compound	space group	system	method	remark	result	experiment
hexagonal Nb3Co2In3	No. 189	-	v2-sregTM	-	magnetic moment 0.26 μB/atom	-
cubic HfPdAgZn	No. 216	-	r²SCAN	-	formation energy -0.32 eV/atom	-
Pt3Pd3Ag3In2Ga	Cmm2	-	r²SCAN	-	lowest optical phonon at the zone centre (negative if imaginary) 68.70 cm⁻¹	-
monoclinic ZrNbSe4	No. 10	-	HSE06+D3(BJ)	-	calculated band gap 0.00 eV	-
cubic Mg2AuCu	No. 225	-	EAM (force field)	without LO-TO splitting	highest zone-center phonon 270 cm-1	-
RbLiCdS2	P3m1	-	PET-MAD-S 1.6 (machine-learned potential)	-	shear modulus (Hill average) 19.81 GPa; Young's modulus (Hill average) 50.02 GPa; elastic constant C11 62.14 GPa; elastic constant C12 23.61 GPa; elastic constant C13 20.85 GPa; elastic constant C33 61.51 GPa	-
tetragonal Mg2CdZnO4	No. 121	-	GGA-PBEsol	-	hole mass (harmonic mean over directions) 0.693 m_e; shear modulus (Hill average) 35.18 GPa; Young's modulus (Hill average) 96.20 GPa; elastic constant C11 148.5 GPa; elastic constant C12 110.5 GPa	-
hexagonal Ti3Ir2PtAl3	No. 189	-	SevenNet-l3i5 (machine-learned potential)	-	volume 15.3 Å³/atom	-
orthorhombic In3AlP4	No. 25	-	GW (G₀W₀@HSE06)	-	calculated band gap 2.00 eV	In3AlP4 (alloy, P63mc): band gap 2.05 eV (nanostructure, 300 K, cathodoluminescence)
trigonal Al2BP3	No. 156	at 4.5 GPa	GGA-PBEsol	-	volume 16.8 Å³/atom	-
Ca3CoC4	C2/m	-	r²SCAN	-	density of states within about 0.2 eV of the Fermi level 0.303 states/eV per atom	-
orthorhombic Mn2OsSi	No. 47	-	PBEsol+DMFT	-	largest lasting moment of a d shell in the paramagnet 2.596 μB; largest instantaneous moment of a d shell 2.964 μB	-
orthorhombic Zr2AuAg	No. 65	-	HSE03	-	lowest optical phonon at the zone centre (negative if imaginary) 77.75 cm⁻¹	-
cubic CaY2O4	No. 227	-	GGA-PBEsol	-	static dielectric constant 13.5	-
triclinic Cs2Ge2TeSeS4	No. 1	-	GGA-PBEsol	-	volume 32.8 Å³/atom	-
tetragonal CdAs2	No. 98	-	GGA-PBEsol	-	lowest optical phonon at the zone centre (negative if imaginary) 49.95 cm⁻¹; mean lattice thermal conductivity at 300 K 2.939 W/(m K); lattice thermal conductivity across the c axis at 300 K 2.175 W/(m K); lattice thermal conductivity along the c axis at 300 K 4.467 W/(m K); mean lattice thermal conductivity at 300 K with a single isotope of each element 2.955 W/(m K)	-
tetragonal Ti3Mo3C4N2	No. 99	-	r²SCAN+SOC	-	density of states within about 0.4 eV of the Fermi level 0.464 states/eV per atom	-
Co2AgAl	P3m1	+2% uniaxial strain along [1-100]	r²SCAN	-	lowest optical phonon at the zone centre (negative if imaginary) 66.68 cm⁻¹	-
tetragonal MgCu2SnSe4	No. 111	-	HSE	doubtful	calculated smallest direct gap 0.662 eV	-
NaAlP2Se6	C2	-	r²SCAN+D3(BJ)-ATM	-	electron effective mass 0.34 m_e	-
SO3	P21/c	-	HSE06+D3(BJ)	-	calculated band gap 7.78 eV	-
cubic ZrAuAl	No. 216	-	MS2	-	hole mass (harmonic mean over directions) 0.262 m_e	-
hexagonal Ta2BP	No. 194	-	r²SCAN	-	resistivity from phonons at 300 K (in the basal plane) 21.76 μΩ cm; resistivity from phonons at 300 K (along c) 14.53 μΩ cm; electron-phonon coupling constant λ 0.206; electrons' mean free path at 300 K 15.10 nm	-
cubic Zn4SO3	No. 215	-	PET-OMAD-S (machine-learned potential)	-	volume 13.4 Å³/atom	-